According to GFN1-xTB (tight binding), ZrTi2VC4 [Pmmm] (-3.6% biaxial strain in the (001) plane, other dimensions held) has an energy relative to the unstrained cell of 55.99 meV/atom and a mean in-plane stress, positive in tension of -27.91 GPa.
At the PBE+U level, Sr4Mn6O18I [No. 197] shows an energy of formation of -2.03 eV per atom.
At the MS2 level, TaNbAsSb [Imm2] shows a calculated band gap of 0.00 eV.
At the GFN1-xTB (tight binding) level, Pb4SSe3 [P4/mmm] (-1.5% uniaxial strain along [001]) shows a volume of 24.9 Å³ per atom.
According to rVV10, HfPdS4 [No. 10] (remark: without LO-TO splitting) has a top optical phonon of 327 cm⁻¹.
According to DFT (PBE), a nanosheet of TiSSe (remark: doubtful) has a work function of 5.59 eV.
At the PBE+D3(BJ) level, Al2B2N3As [R3m] (at 2 GPa) shows a volume of 10.0 Å³ per atom.
At the SevenNet-0 (machine-learned potential) level, MgMn2O4 [No. 88] (remark: not the ground state) shows a volume of 11.3 Å³ per atom. In the lab, MgMn2O4 (I41/amd) shows a volume of 10.88 Å³/atom (diffraction).